Formula	Space group	Case	Method	Remark	Result	expt.
MnGe	P2_13	-	DFT (LDA)	-	net moment 0.53 μB per atom	saturation moment per atom 1 μB (cubic B20 (FeSi type), ceramic, high-field magnetisation)
GeSi5 (100) surface	Imm2	5.8 Å film, hydrogen-capped	DFT-PBE	-	distance between the film's outermost nuclei other than H 3.886 Å; shortest distance between two atoms other than H 2.353 Å	-
ordered CdSi0.5Ge0.5As2	I-4	-	DFT (r2SCAN)	-	hole mass (harmonic mean over directions) 0.103 m_e; shear modulus (Hill average) 32.84 GPa; Young's modulus (Hill average) 84.28 GPa; energy of mixing from CdSiAs2 and CdGeAs2 in the I-42d structure -0.096 meV/atom; Poisson's ratio (Hill average) 0.283; longitudinal speed of sound in a polycrystal 4.542 km/s	-
TiMo5 (100) surface	P2/m	5.5 Å film	WC	-	density of states within about 0.2 eV of the Fermi level 1.224 states/eV per atom	-
TiNbO4	Cmmm	-	DFT (LDA)	-	density of states within about 0.2 eV of the Fermi level 0.564 states/eV per atom	-
Cu6GaSn	P-6m2	neutral Cu vacancy (site 2 of 2), 24-atom cell	DFT (r2SCAN)	-	density of states within about 0.4 eV of the Fermi level 0.309 states/eV per atom	-
Ga5P2As3	R3m	(11-20) surface, 7.9 Å film	DFT-PBEsol	-	mean distance to the nearest neighbour 2.383 Å; distance between the film's outermost nuclei 6.600 Å; shortest distance between two atoms 2.319 Å	-
NaTaO3	R3c	-	DFT-PBEsol	doubtful: the cell is unstable against strain in DFT	elastic constant C11 254.5 GPa; elastic constant C12 76.84 GPa; elastic constant C13 85.57 GPa; elastic constant C33 240.3 GPa; elastic constant C44 -8.97 GPa	-
ReAg2Cl6	R-3	2D sheet, 1 layer	r2SCAN+rVV10	-	largest spin moment on one atom 2.476 μB	-
ordered CdTe0.75Se0.25	P-43m	-	DFT-PBEsol	-	energy of mixing from CdTe and CdSe in the F-43m structure 9.787 meV/atom	-
ordered AlAs0.25P0.75	P-43m	-	DFT (r2SCAN)	-	computed widest gap near the Fermi level 1.611 eV; computed gap between filled and empty levels 1.611 eV	-
Ta2CN	Imm2	(100) surface, 7.4 Å film	r2SCAN+SOC	-	computed band gap 0.00 eV	-
ordered HfSe1.5Te0.5	P-3m1	nitrogen substituting for selenium (site 1 of 3), 16.7% N	DFT (LDA)	-	density of states within about 0.4 eV of the Fermi level 0.398 states/eV per atom	-
Ge3Si2C	Imm2	-	revPBE	-	density of states within about 0.2 eV of the Fermi level 0.057 states/eV per atom	-
AlIn2Ga3P6	Cm	-	DFT (r2SCAN)	-	volume 22.2 Å³ per atom	-
Hg2ZnTe3 (010) surface	Imm2	13.8 Å film	Stillinger-Weber (force field)	-	surface energy 0.44 J/m²	-
HfZr3CN3	Amm2	neutral nitrogen on the carbon site, 32-atom cell, from the pure elements	DFT-PBEsol	-	defect formation energy -1.74 eV	-
C14 Mg2Y	-	strontium substituting for yttrium, 25% Sr	DFT-PBEsol	-	density of states within about 0.4 eV of the Fermi level 1.000 states/eV per atom	-
Zn2SSe	P3m1	-	DFT-PBE	-	computed widest gap near the Fermi level 1.592 eV; computed gap between filled and empty levels 1.592 eV	-
InScGa2O6	R3	Al substituting for Sc, 1 in 4	DFT (r2SCAN)	-	computed widest gap near the Fermi level 3.493 eV; computed gap between filled and empty levels 3.493 eV	-
NiSi2 (111) surface	Fm-3m	15.7 Å film	DFT-PBE	-	work function 4.60 eV	NiSi2 (Fm-3m): work function 5.03 eV
SnO2 (10-10) surface	P3_121	10.6 Å film	DFT-PBEsol	-	ionization potential 7.65 eV	SnO2 (P42/mnm): ionisation energy 7.9 eV (valence band maximum relative to vacuum)
ordered Ba0.5Sr0.5Hf0.5Ti0.5O3	Cm	-	r2SCAN0	doubtful: it includes the strain energy of another functional's geometry	energy of mixing from BaSrTi2O6 and BaSrHf2O6 in the Imm2 structure 2.755 meV/atom	-
Rb2Sn2O3	R-3m	-	DFT (r2SCAN)	-	energy of formation -1.61 eV per atom	-